Simulation summary

formula  space group  system  lab value  theory  result
BaMgTe2O7  Ama2, No. 40  uniaxial [100] strain of +3%, laterally clamped  -  DFT-PBE  strain energy 7.721 meV atom⁻¹; uniaxial stress (tension positive) 5.697 GPa
Ba3Sn2O7  I4/mmm, No. 139  -  a = 4.129, c = 21.46 Å (powder)  DFT-PBE  crystallographic density Dx 6.620 g/cm³; ⟨dNN⟩ 2.255 angstrom; lattice parameter a 4.198 angstrom; c lattice constant 21.67 angstrom; average Sn-site bond length (6 nearest neighbors) 2.096 angstrom
Nb2CN  R-3m, No. 166  (10-10) plane strained biaxially by +1%, remaining dimensions unchanged  -  DFT-PBEsol  mean density of states in a window of roughly ±0.2 eV centred on EF 0.316 states/eV per atom; ⟨vF⟩ 7.292 10⁵ m/s; strain energy 4.613 meV atom⁻¹; mean in-plane stress σ∥ (positive = tensile) 7.041 GPa
Al3B5N8  P3m1  at 2 GPa  -  PBE+D3(BJ)  lattice parameter a 2.610 angstrom; c lattice constant 25.14 angstrom; crystallographic density Dx 2.767 g/cm³; ⟨dNN⟩ 1.632 angstrom; shortest N nearest-neighbour distance 1.507 angstrom; distance from N to its farthest first-shell neighbor 2.007 angstrom